C4H4Mo2N2O6 (Pbca): calculated and measured properties

Volume
- calculated, r²SCAN+rVV10: 10.92 Å³/atom
- experiment: 10.90 Å³/atom (293 K, diffraction)